Calculated properties

Q: What does PBE+D3(BJ) give for Mo4SSe7 (Cm) (-1.6% uniaxial strain along [010]) (remark: doubtful)?
A: The conduction-band effective mass is 0.52 m0.

Task: estimate the r²SCAN result for Mn1 Zn1 (Pm-3m) ((110)-plane biaxial strain: +1%).
Answer: magnetic moment 1.92 Bohr magnetons per atom

Task: estimate the PBEsol result for Cd3 Pb2 Se6 Zn1 (P4/mmm).
Answer: V/N 23.8 A^3/atom

Q: What does r²SCAN give for A-site-ordered perovskite CaCu3Cr4O12?
A: The magnetic moment is 0.25 Bohr magnetons per atom.

Q: What does MACE-MPA-0 (machine-learned potential) give for Fe3 Ni5 (Pm)?
A: The enthalpy of formation is -0.01 eV per atom.

In the lab, Tl3AsS3 (R3m) shows a highest zone-centre phonon of 357 cm⁻¹ (powder, 77 K, infrared absorption).
Task: estimate the PBEsol result for Tl3AsS3 (R3m) (remark: without LO-TO splitting).
Answer: ω_max(Γ) 343 cm-1

Task: estimate the r²SCAN result for As1 Ga2 Sb1 (R3m) (uniaxial [0001] strain of +1.5%).
Answer: near-Fermi-level density of states (DOS, window half-width ≈ 0.2 eV) 0.014 states/eV per atom, strain energy Es 2.200 meV/atom and σ (uniaxial, tension positive) 1.781 GPa

As measured, Cu2 Mg1 Nd2 (P4/mbm) has a volume of 23.26 Å³/atom (diffraction).
Task: estimate the PBEsol result for Cu2 Mg1 Nd2 (P4/mbm).
Answer: V/N 22.2 A^3/atom

Q: What does PBEsol give for Au1 Mg2 Sn1 (F-43m)?
A: The near-Fermi-level density of states (DOS, window half-width ≈ 0.2 eV) is 0.493 states/eV per atom and the mean Fermi speed is 9.577 10⁵ m/s.

Task: estimate the PBEsol result for Cd3 Se4 Zn1 (P21) (uniaxial [001] strain of +1.5%).
Answer: calculated Eg 0.64 eV

Task: estimate the HSE06@PBE result for a sheet of Ge2S3Se (remark: doubtful: the step to a band edge, which was taken from another method's bands, may not hold here).
Answer: ionization potential (IP) 6.24 eV

Q: What does PBE give for PtNi3Si4 (Pm)?
A: The near-Fermi-level density of states (DOS, window half-width ≈ 0.2 eV) is 0.300 states/eV per atom.

Task: estimate the MACE-MPA-0 (machine-learned potential) result for Sn7S2Se5 (R-3m).
Answer: isotropic shear modulus μ (Hill approximation) 19.70 GPa, Hill Young's modulus EH 52.20 GPa, elastic stiffness coefficient c11 74.34 GPa, elastic stiffness coefficient c12 31.31 GPa, elastic stiffness coefficient c13 42.58 GPa and elastic stiffness coefficient c33 65.15 GPa

Q: What does MACE-MPA-0 (machine-learned potential) give for Cl1 Ni2 P1 (P-4m2) ((001)-plane biaxial strain: +1%)?
A: The V/N is 16.8 A^3/atom.

Experiment gives GeO2 (P3221) a volume of 13.53 Å³/atom (diffraction).
Q: What does LDA give for quartz-type GeO2?
A: The V/N is 12.8 A^3/atom.

Q: What does LDA give for TiHf2NbO8 (Cmm2) (+4.5% shear strain between [001] and [100])?
A: The highest spin magnetic moment among all atomic sites is 0.367 Bohr magnetons, the strain energy Es is 7.285 meV/atom and the shearing stress is 4.509 GPa.